Computed values

indium monosulfide (InS) (P6₃/mmc), nanosheet, number of layers: 3 by LDA => calculated Eg^dir 0.992 eV; vs expt.: bulk InS (orthorhombic, Pnnm): smallest direct gap 2.58 eV (single crystal, 10 K, optical absorption)
Ti2TaWN2 (P4mm), neutral Ti vacancy (site 1 of 2), 24-atom cell, from the pure elements by PET-OMAD-S (machine-learned potential) => E_form 2.68 eV